Computed values

compound & symmetry & case & method & remark & result & expt. \\
\hline
NiRh$_{3}$Al$_{4}$ & P4/mmm & - & r2SCAN meta-GGA & - & net moment 0.00 μB per atom & - \\
Ba$_{2}$ZnWO$_{6}$ & Fm-3m & - & HSE06 hybrid DFT & - & calculated least direct gap 4.56 eV & - \\
MnFeGa & P6$_{3}$/mmc & - & r2SCAN meta-GGA & - & density 7.50 g/cm³; energy above competing phases 72 meV/atom; cohesive energy 3.68 eV/atom; states at Fermi level 0.22 per eV per atom & - \\
Sc$_{3}$S$_{2}$ & R-3m & - & r2SCAN+rVV10 & - & net moment 0.20 μB per atom & - \\
Ga$_{2}$S$_{3}$ & R-3m & (10-11) surface plane & r2SCAN+D4 & perhaps lowered by a distortion & surface energy 0.34 J/m² & - \\
BiSb$_{3}$Te$_{6}$ & R-3m & - & r2SCAN+rVV10 & - & density 6.66 g/cm³; energy above competing phases -4 meV/atom; cohesive energy 2.76 eV/atom & - \\
Ag$_{3}$Tl$_{3}$P$_{2}$ & R-3m & - & r2SCAN+rVV10 & - & energy of formation 0.09 eV per atom & - \\
La$_{3}$Ni$_{3}$Sn & Cmcm & - & r2SCAN meta-GGA & - & mean energy of a set of vacancies 1.26 eV & - \\
Ca$_{2}$GeO$_{4}$ & Fd-3m & (100) surface plane & HSE06, as a correction to r2SCAN+rVV10 & - & ionisation energy by HSE06 7.47 eV; electron affinity by HSE06 at the most stable face 3.27 eV & - \\
K$_{8}$Ag$_{8}$Bi$_{7}$GaCl$_{40}$ & P-1 & no spin & HSEsol & - & volume 29.9 Å³ per atom & - \\
CO$_{2}$ & R-3c & (0001) surface plane & r2SCAN+rVV10 & - & surface energy 0.13 J/m² & - \\
GeO & P2$_{1}$2$_{1}$2$_{1}$ & - & DD-r2SCANH with spin-orbit coupling & - & calculated band gap 1.96 eV & - \\
Ge3Te4 & R-3m & (0001) surface & r2SCAN+D4 & - & work function 4.88 eV & - \\
Mg$_{3}$MoO$_{6}$ & R-3 & (11-20) surface plane & r2SCAN+rVV10 & from the mean of two faces 0.6 eV apart; about 0.7 eV less on a face of like energy & semilocal electron affinity 3.98 eV; semilocal ionisation energy 6.80 eV & - \\
Ca$_{3}$YTe$_{4}$ & R-3m & - & r2SCAN+rVV10 & - & volume 30.9 Å³ per atom & - \\
TiV$_{2}$Se$_{4}$ & C2/m & - & r2SCAN meta-GGA & - & net moment 0.00 μB per atom & - \\
BaGa2GeSe6 & P1 & - & the study of doping limits (r2SCAN+rVV10, against HSE06's band edges) & - & n-type doping limit below the conduction-band bottom 1.10 eV; p-type doping limit above the valence-band top 0.79 eV & - \\
Ba2GeS4 & Pnma & - & r2SCAN meta-GGA & - & bulk modulus 35 GPa & - \\
Ge$_{2}$SeS & Pmc2$_{1}$ & start: r²SCAN & G0W0 from r2SCAN & - & least direct gap by G0W0 from r2SCAN 1.73 eV; excess of the least direct gap over the band gap by G0W0 from r2SCAN 0.02 eV & Ge2SeS (alloy, Pnma): smallest direct gap = 1.38 eV (polarised absorption and photoreflectance) \\
Ba$_{6}$Al$_{2}$O$_{9}$ & I4/m & - & r2SCAN meta-GGA & - & calculated least direct gap 3.04 eV & - \\
HfMn$_{6}$GaGe$_{5}$ & P6mm & - & r2SCAN meta-GGA & - & net moment 0.00 μB per atom & - \\
Sc2TiO5 & Cmc21 & - & the Bethe-Salpeter equation (on r2SCAN's bands) & - & binding energy of the lowest singlet exciton by the Bethe-Salpeter equation 0.963 eV; height of the first bright exciton above the lowest singlet 3 meV; separation of the lowest singlet from the first that isn't dark 3 meV; total oscillator strength of the first bright exciton 0.26 per nm³; best-polarised oscillator strength of the first bright exciton 0.8 per nm³; height of the lowest singlet exciton above the lowest triplet 204.3 meV & - \\
Li$_{2}$CdSnTe$_{4}$ & I-4 & (100) surface plane & r2SCAN+rVV10 & - & surface energy 0.48 J/m² & - \\
InSiSe$_{3}$ & P-31m & V$_\text{Se}^{×}$ defect & r2SCAN+rVV10 with the RPA's correction & - & energy of a vacancy of Se with the RPA's correction 2.46 eV & - \\